Formula, Space group, Case, Method, Volume per atom [Å³/atom], expt.
CoAg, R-3m, at 4 GPa, MACE-MPA-0 (machine-learned potential), 14, -
C6H6F8O6, C2/c, at 3 GPa, PET-OMat-S+D3(BJ) (machine-learned potential), 9, "C6H6F8O6 (C2/c) at ambient pressure: volume = 11.06 Å³/atom (293 K, diffraction)"
LiIrPb2O6, R3, -, vdW-DF3-opt1, 12, -
Ag3TlZrS4, P-43m, -, SevenNet-l3i5 (machine-learned potential), 29, -
Ba2CuH6, I4/mmm, -, LDA, 12, -
alpha-Sr2VO4, I4/mmm, -0.75% biaxial strain in the (001) plane, CHGNet 0.3.0 (machine-learned potential), 14, unstrained Sr2VO4 (I4/mmm): volume = 13.22 Å³/atom (diffraction)
Ta2C, Pnma, -, PBEsol, 14, "Ta2C (P-3m1): volume = 13.77 Å³/atom (293 K, diffraction)"
PbCd6S7, R3m, -, PBEsol, 26, -